Calculated properties

At the PET-MAD-S 1.6 (machine-learned potential) level, RuGa (space group Immm) shows an atomic volume of 14.3 Å³/atom. In experiments on RuGa (Pm-3m), the volume is 13.64 Å³/atom (diffraction).